Compound; Symmetry; System; experiment; Theory; Remark; Result
In16SbAs15; I-43m; -; -; r2SCAN+rVV10; -; "calculated density 5.61 g/cm3; energy relative to competing phases 3 meV per atom; cohesive energy (E_coh) 3.19 eV/atom"
ferroelectric NbLiO3; -; -; smallest direct gap 3.8 eV (single crystal, optical absorption), band gap 3.9 eV; DFT-HSE06; -; "theoretical minimum vertical gap between the valence and conduction bands 5.10 eV; bandgap calculated with spin–orbit coupling (SOC) 4.98 eV"
n = 2 Ruddlesden–Popper Ti2Sr3O7; -; -; -; r2SCAN+U; -; enthalpy of formation -3.41 eV/atom
AlTa2; I4/mcm; -; -; DFT-r2SCAN; -; "G 117 GPa; Young's modulus 292 GPa"
(1 1 -1)-oriented GaInAg2O4 surface; P2/m; -; -; DFT-r2SCAN; -; ionization potential 5.42 eV
ZnMg11Sc; C2/m; -; -; DFT-r2SCAN; -; net magnetization 0.00 Bohr magnetons per atom
CuRb2F5; Pnma; -; -; DFT-r2SCAN; -; "largest atomic magnetic moment 1.15 Bohr magnetons; saturation magnetisation μ_0M_s 0.00 T; magnetic energy difference ΔE = E_other − EFM (lowest-energy other order) -92 meV per magnetic atom"
NaTlTe; Pnma; -; -; the study of doping limits (r2SCAN+rVV10, against HSE06's band edges); -; "p-type pinning level E_pin − E_VBM -0.11 eV; n-type dopability limit below the conduction-band minimum (CBM) 0.046 eV"
(21-30)-oriented ReSc6Sb2 surface; P-62m; -; -; r2SCAN+rVV10; -; E_surf 1.31 J/m²
SnHfO3; R-3; -; -; DFT-HSE06; -; theoretical minimum vertical gap between the valence and conduction bands 4.11 eV
chalcopyrite InAgTe2; -; -; formation enthalpy -115.1 kJ/mol, or -0.2982 eV/atom (powder, 298 K, solid-state EMF at 420-489 K); DFT-r2SCAN; -; enthalpy of formation -0.38 eV/atom
Ti2O3; C2/c; -; Ti2O3 (hexagonal, R-3c): density 4.6 g/cm³ (theoretical density); r2SCAN+U; -; calculated density 4.40 g/cm3
(10-14)-oriented NdNaO2 surface; R-3m; -; -; DFT-r2SCAN; -; E_surf 0.71 J/m²
Ga2MgH8; P-3m1; -; -; r2SCAN+rVV10; -; average volume per atom 12.0 Å³ per atom
(0 2 1)-oriented Y2CaGe4O12 surface; Cmme; -; -; DFT-r2SCAN; -; E_surf 1.19 J/m²
(0001)-oriented 1T-ZrSe2 surface; -; -; ZrSe2 (P-3m1): electron affinity 5.02 eV ((001) face, photoemission threshold minus known band gap), ionisation energy 6.12 eV (single crystal, (001) face, photoemission); r2SCAN+rVV10; -; "CBM depth below vacuum (semi-local functional) 5.29 eV; ionization potential (semilocal DFT) 5.98 eV"
LiLaW2O8; P-1; (100) surface; -; the study of adsorption in HSE06+D4 (starting from r2SCAN's structures); -; "energy of adsorption of H2O from the D4-corrected HSE06 hybrid functional -1.00 eV; energy of adsorption of NH3 from the D4-corrected HSE06 hybrid functional -0.96 eV; ΔEad(H2O) − ΔEad(NH3) from D4-corrected HSE06 -0.04 eV"
(-1 1 1)-oriented CaCO3 surface; P-1; -; CaCO3 (R-3c): surface energy 0.23 J/m² (experimental); DFT-r2SCAN; -; E_surf 0.44 J/m²
antifluorite Mg2C; -; interstitial phosphorus atom; -; the study of a defect (r2SCAN, against HSE06's band edges); -; "energy of formation of the defect with the Fermi energy at the gap centre, in the growth limit that favours it 4.87 eV; ΔEf of the interstitial (EF at mid-gap, μ of the pure element) 2.81 eV"
PbMg7Sb8F40; P1; -; -; DFT-r2SCAN; -; average volume per atom 14.2 Å³ per atom
Gd3CoGe2; Pnma; -; -; DFT-r2SCAN; -; net magnetization 3.51 Bohr magnetons per atom
In2BiSe; I41/amd; -; -; r2SCAN+rVV10; -; relative area of the {001} form in the equilibrium morphology 24.3 %
Mg2BaO3; Cmc2_1; -; -; DFT-HSE06; -; theoretical band gap 5.09 eV
(0 0 1)-oriented Ga5Ti2Zr surface; I4/mmm; -; -; r2SCAN+rVV10; -; E_surf 1.83 J/m²
Rb2AgHg2Cl8; C2/m; -; -; r2SCAN+rVV10; -; theoretical band gap 0.68 eV
Ni5B3; I4/mcm; -; -; DFT-r2SCAN; -; net magnetization 0.00 Bohr magnetons per atom
Ba3ScCO3F7; Cmcm; -; -; DFT-HSE06; -; "theoretical minimum vertical gap between the valence and conduction bands 7.20 eV; bandgap calculated with spin–orbit coupling (SOC) 7.16 eV; calculated density 4.62 g/cm3; energy relative to competing phases -1 meV per atom"
Zr7RhGe8O32; P1; -; -; DFT-r2SCAN; the magnetic order is undecided; net magnetization 0.02 Bohr magnetons per atom
Pd5MgS; P4/mmm; -; -; DFT-r2SCAN; -; net magnetization 0.00 Bohr magnetons per atom
Sc2C; P-3m1; -; -; r2SCAN+D4; -; "G 35 GPa; Young's modulus 92 GPa"
Ti2Zr; P6/mmm; -; -; DFT-r2SCAN; -; average volume per atom 19.6 Å³ per atom
(3 1 0)-oriented Nb4Ba3O12 surface; Im-3m; -; -; r2SCAN+rVV10; -; E_surf 1.40 J/m²